DFT results

wurtzite boron phosphide, +0.8% uniaxial strain along [0001] / DFT (LDA) / volume per atom 11 Å^3/atom; vs measured: unstrained BP (F-43m): volume = 11.77 Å³/atom (diffraction)
Sn2Ag in Fm-3m, cubic, +1.6% biaxial strain in the (111) plane / DFT-HSE06 / volume per atom 26 Å^3/atom
cubic diamond (carbon), -1.2% uniaxial strain along [111] / LCBOP (force field) / volume per atom 6 Å^3/atom; vs measured: unstrained C (Fd-3m): volume = 5.67 Å³/atom (313 K, diffraction)
thortveitite-type yttrium disilicate / DFT-PBEsol / volume per atom 13 Å^3/atom; vs measured: volume = 12.92 Å³/atom (280 K, diffraction)
InCrHf2 in Cmmm, orthorhombic / MS0 / volume per atom 19 Å^3/atom
ZrNbSe4 in P2/m / r²SCAN+D3(BJ) / volume per atom 23 Å^3/atom
SiGeC2 in Ama2, orthorhombic / DFT-r2SCAN / volume per atom 14 Å^3/atom
L12 PtCo3 / DFT-HSE06 (remark: doubtful: the cell isn't fully relaxed) / volume per atom 13 Å^3/atom
AlKSbH in R3m, rhombohedral, -1% biaxial strain in the (0001) plane / vdW-DF3-opt1 / volume per atom 25 Å^3/atom
Zn4BeSe2Te3 in Cm, monoclinic, at 3 GPa / PBEsol+U / volume per atom 23 Å^3/atom
ZrCu2Na2Te4 in C2/m, monoclinic / DFT-r2SCAN / volume per atom 26 Å^3/atom
Zr2GaN in R3m / DFT-PBEsol / volume per atom 16 Å^3/atom
SnCaSr in Pnma, orthorhombic / DFT-PBEsol / volume per atom 34 Å^3/atom; vs measured: volume = 35.12 Å³/atom (diffraction)
Ca2Li2AsP in P-4m2, tetragonal / DFT-PBEsol / volume per atom 23 Å^3/atom
SnZrO4 in Cmmm, orthorhombic / DFT-PBEsol / volume per atom 12 Å^3/atom
HgRu2V in Fm-3m, cubic, at 10 GPa / DFT-HSE06 / volume per atom 14 Å^3/atom
Pb3SnC2Ge2 in Pmm2, orthorhombic / DFT-HSE06 / volume per atom 24 Å^3/atom
PbSn2Ta9 in C2/m, monoclinic, -3.6% biaxial strain in the (100) plane / PET-OMAD-S (machine-learned potential) / volume per atom 18 Å^3/atom
wolframite-type magnesium molybdate / vdW-DF3-opt2 / volume per atom 11 Å^3/atom; vs measured: MgMoO4 (C2/m): volume = 13.23 Å³/atom (293 K, diffraction)
NaAlSe2 in I-42d / DFT-PBEsol / volume per atom 26 Å^3/atom; vs measured: NaAlSe2 (C2/c): volume = 24.88 Å³/atom (diffraction)
ZnAgAl in P-6m2, hexagonal / LAK / volume per atom 17 Å^3/atom
Ge3N4 in P31c, +3.6% biaxial strain in the (11-20) plane / DFT (LDA) / volume per atom 13 Å^3/atom
Ga2In3P4Sb in R3m, rhombohedral / GFN1-xTB (tight binding) / volume per atom 26 Å^3/atom
BaLaCuSe4 in I4mm / r²SCAN+D4 / volume per atom 25 Å^3/atom